formula	symmetry	system	theory	remark	result	experiment
orthorhombic MoW3	Cmmm, No. 65	-	r2SCAN+rVV10	-	formation energy 0.0 eV atom⁻¹	-
monoclinic Mn3MgSTe3	C2, No. 5	-	hybrid DFT (HSE06)	-	maximum atom-resolved spin moment 4.425 μB	-
D03 AlFe3	-	(111)-plane biaxial strain: +3.6%	DFT (PBEsol)	-	DOS within ~0.2 eV of EF 0.949 states/eV per atom; mean carrier speed at the Fermi energy 2.371 10⁵ m/s; DOS spin polarization near EF -49.84 %; maximum atom-resolved spin moment 2.431 μB; strain energy per atom 37.58 meV atom⁻¹; average in-plane stress (tensile positive) 13.87 GPa	unstrained AlFe3 (Fm-3m): ordered moment = 2.14 μB (for Fe, Fe I site)
monoclinic In4NSb2As	Cm, No. 8	-	optB88-vdW	-	DOS within ~0.4 eV of EF 0.164 states/eV per atom	-
Li2Ga2SeTe3	C2	-	DFT (PBEsol)	-	transverse elastic wave velocity in the polycrystal 1.724 km/s; elastic Debye temperature θD 189.9 K	-
SiP	R-3m	at 4.5 GPa	revPBE0	-	theoretical bandgap 0.9 eV	SiP (Cmc21) at ambient pressure: band gap = 1.71 eV
monoclinic AlAgNaF6	C2, No. 5	-	DFT (r2SCAN)	-	V/N 13 Å³/atom	-
MgHfO3	C2/m	-	SevenNet-0+D3(BJ) (machine-learned potential)	-	lowest q = 0 optical phonon frequency ν_opt (minus sign if imaginary) 50.84 cm^-1	-
trigonal Rb3KSeSO6	P3m1, No. 156	-	r2SCAN+D3(BJ)	-	maximum zone-centre phonon frequency ω_max of the modelled cell 959.5 cm^-1	-
rhombohedral AuSr2As	R-3m, No. 166	-	MACE-MPA-0 (machine-learned potential)	-	formation energy -0.9 eV atom⁻¹	-
orthorhombic Ti2N2O	Cmc21, No. 36	-	GAM	without LO-TO splitting	maximum zone-center phonon frequency (no LO-TO splitting) 831 cm^-1	-
rhombohedral V3WZr2	R-3m, No. 166	in the Zr2WMo3 lattice	DFT (r2SCAN)	-	⟨dNN⟩ 2.838 Å; average nearest-neighbor distance at the 6-coordinate V site 2.685 Å	-